Computed values

compound & space group & system & method & remark & result & experiment \\
\hline
PbMg$_{2}$ZnTe$_{4}$ & Pmm2, No. 25 & - & PET-OMat-S (machine-learned potential) & - & formation energy -0.6 eV/atom & - \\
AlAs & Cmcm, No. 63 & - & HSE06 & doubtful & Fermi-surface average of v$_{F}$ 6.996 10⁵ m/s & - \\
BaRhCoSn$_{2}$ & P4/nmm, No. 129 & on the lattice of BaRhIrSn2 & r2SCAN & - & reflectance at 589 nm 51.45 %; real part of the complex refractive index at 589 nm 2.391; imaginary refractive index (589 nm) 2.864; real part of the complex refractive index at 193 nm 1.488; imaginary refractive index (193 nm) 1.818 & - \\
RhPdNi$_{2}$Ge$_{2}$ & P4mm, No. 99 & +1.5% uniaxial strain along [100], other dimensions held & r2SCAN & - & mean density of states in a window of roughly ±0.2 eV centred on E$_{F}$ 0.393 states/eV per atom; energy relative to the unstrained structure 2.035 meV per atom; uniaxial stress (tension positive) 3.472 GPa & - \\
MgZnSe$_{2}$ & P1, No. 1 & - & PET-MAD-S 1.6 (machine-learned potential) & - & atomic volume 25 Å3/atom & - \\
NaNbO$_{2}$ & P-6m2, No. 187 & - & HISS+SOC & - & atomic volume 11 Å3/atom & NaNbO2 (P63/mmc): volume = 11.01 Å³/atom (diffraction) \\
BaSrCaPbSe$_{4}$ & P1, No. 1 & - & AM05 & doubtful: it includes the strain energy of another functional's geometry & energy per atom referenced to the P2/m atomic arrangement -7.399 meV per atom & - \\
CuBr2 & C2/m & - & rev-vdW-DF2 & - & unit-cell parameter a 7.218 Å; lattice parameter b 3.490 Å; cell length c 6.777 Å; ρ 4.970 g/cm^3; ⟨d$_{NN}$⟩ 2.426 Å; conventional unit-cell parameter β 119.0 degrees & a = 7.2, b = 3.5, c = 7 Å (monoclinic layered, quasi-1D chains, 298 K, powder XRD, on the paper's own axes), density = 4.77 g/cm³ (monoclinic, 298 K) \\
MgCdZnSnS$_{4}$ & I-4, No. 82 & - & HSE06 & - & atomic volume 25 Å3/atom & - \\
LiF2H & R-3m & +3% biaxial strain in the (11-20) plane & PBEsol & - & atomic volume 9 Å3/atom & - \\
Ca$_{2}$CoNi$_{3}$P$_{4}$ & P-4m2, No. 115 & - & HSE06 & - & net magnetic moment μ 0.3 μB per atom & - \\
CO$_{2}$ phase III & - & at 6 GPa & RS-DDH & - & calculated direct gap E$_{g}$,dir 11.93 eV & - \\
spinel Si$_{3}$N$_{4}$ & - & -1.6% uniaxial strain along [110] & PBEsol & doubtful: the differences between the cells may be largely numerical noise or rounding & m$_{e}$* 0.38 m_0 & Si3N4 (amorphous): electron mass = 0.5 m_e (film, approximate value) \\
Cd$_{6}$MgZnS$_{6}$Se$_{2}$ & Fmm2, No. 42 & +2.4% biaxial strain in the (010) plane & M06-SX & - & calculated bandgap 2.0 eV & - \\
β-tetrathiafulvalene (C$_{6}$H$_{4}$S$_{4}$) & - & - & r²SCAN+D3(BJ) & - & atomic volume 14 Å3/atom & volume = 14.46 Å³/atom (100 K, diffraction) \\
Y2GeBr2 & P-3m1 & - & HSE06+D3(BJ) & doubtful: it includes the strain energy of another functional's geometry & formation energy -1.8 eV/atom & - \\
HfZrSeO$_{5}$ & Pm, No. 6 & -0.5% uniaxial strain along [010] & r²SCAN+D3(BJ) & doubtful & direction-averaged hole mass m$_{h}$ (harmonic mean) 0.634 m_0 & - \\
GeF$_{4}$ & C2/c, No. 15 & +3% biaxial strain in the (010) plane & rVV10 & - & atomic volume 15 Å3/atom & unstrained GeF4 (I-43m): volume = 16.50 Å³/atom (diffraction) \\
Ca4Se3 & R-3m & - & r2SCAN & - & formation energy -1.9 eV/atom & - \\
CH7P7O4 & Pc & +1% biaxial strain in the (100) plane & vdW-DF3-opt1 & - & calculated direct gap E$_{g}$,dir 1.322 eV & - \\
InGa7Se5S3 & P3m1 & - & PET-MAD-S 1.6+D3(BJ) (machine-learned potential) & - & formation energy -0.7 eV/atom & - \\
Zr$_{4}$PtIn$_{3}$ & P4/mmm, No. 123 & - & SevenNet-0 (machine-learned potential) & - & atomic volume 21 Å3/atom & - \\
sinoite (Si$_{2}$N$_{2}$O) & - & +3.6% shear strain between [100] and [010] & HSE06 & - & calculated bandgap 6.6 eV & - \\
ScV2Ga4 & I4/mmm & - & HSE06 & - & calculated bandgap 0.0 eV & - \\